AlB2-type MgB₂ (P6/mmm) / LDA / volume per atom 9.2 Å³/atom [observed: volume 9.68 Å³/atom (diffraction)]
BeCdSSe (P3m1), -2.25% biaxial strain in the (0001) plane / PBEsol / volume per atom 19.9 Å³/atom
cubic MgCNi₃ (Pm3̄m), external pressure of 12 GPa / PET-OMAD-S (machine-learned potential) / volume per atom 10.1 Å³/atom
tetragonal CuIrWTi (P4mm) / r2SCAN+SOC / volume per atom 14.5 Å³/atom
PtCu3 (Pm-3m), +1.2% uniaxial strain along [001] / PBEsol / volume per atom 12.4 Å³/atom
tetragonal B₂NAs (P4̄m2) / PBEsol / volume per atom 9.5 Å³/atom
tetragonal In₂BPAs₂ (I4̄m2) / PBE / volume per atom 22.9 Å³/atom
D019 SnTi₃ / r2SCAN / volume per atom 17.8 Å³/atom
3C-SiC, uniaxial strain ε = +2% along [110] / PET-MAD-S 1.6 (machine-learned potential) / volume per atom 10.5 Å³/atom [observed: unstrained SiC (F-43m): volume 10.35 Å³/atom (diffraction)]
L21 GaNi₂Ti / PET-OMAD-S (machine-learned potential) / volume per atom 12.3 Å³/atom [observed: volume 12.71 Å³/atom (diffraction)]
rock-salt HfC (Fm3̄m) / PBEsol / volume per atom 12.2 Å³/atom
Na2Te (Fm-3m), at 6 GPa / PET-OMAD-S (machine-learned potential) / volume per atom 26.0 Å³/atom [observed: Na2Te (Fm-3m) at ambient pressure: volume 32.60 Å³/atom (diffraction)]
tetragonal RuO₂ (P4₂/mnm), external pressure of 1.5 GPa / PBEsol / volume per atom 10.2 Å³/atom [observed: RuO2 (P42/mnm) at ambient pressure: volume 10.46 Å³/atom (diffraction)]
trigonal NbHf₂CN₂ (P3m1) / PBEsol / volume per atom 11.4 Å³/atom
cubic LaB₆ (Pm3̄m), external pressure of 5 GPa / PBEsol / volume per atom 9.8 Å³/atom [observed: LaB6 (Pm-3m) at ambient pressure: volume 10.26 Å³/atom (diffraction)]
BN (F-43m) / LDA / volume per atom 5.8 Å³/atom [observed: volume 5.91 Å³/atom (diffraction)]
trigonal Al₂Nb₄CN (P3̄m1) / PBE / volume per atom 14.5 Å³/atom
fluorite-type BaF₂, external pressure of 2 GPa / r2SCAN / volume per atom 19.3 Å³/atom [observed: BaF2 (Fm-3m) at ambient pressure: volume 19.86 Å³/atom (diffraction)]
tetragonal CuCaO₂ (P4/mmm) / r2SCAN / volume per atom 11.6 Å³/atom
B2 MoW (Pm-3m) / EAM (force field) / volume per atom 15.9 Å³/atom
rock-salt ScS (Fm3̄m) / r2SCAN / volume per atom 17.7 Å³/atom [observed: volume 17.23 Å³/atom (diffraction)]
fcc Al / rSCAN / volume per atom 16.0 Å³/atom [observed: volume 16.60 Å³/atom (diffraction)]
trigonal WTaN (P3m1) / PET-MAD-S 1.6 (machine-learned potential) / volume per atom 12.8 Å³/atom
hexagonal LuTaS₂ (P6̄m2) / r2SCAN / volume per atom 20.9 Å³/atom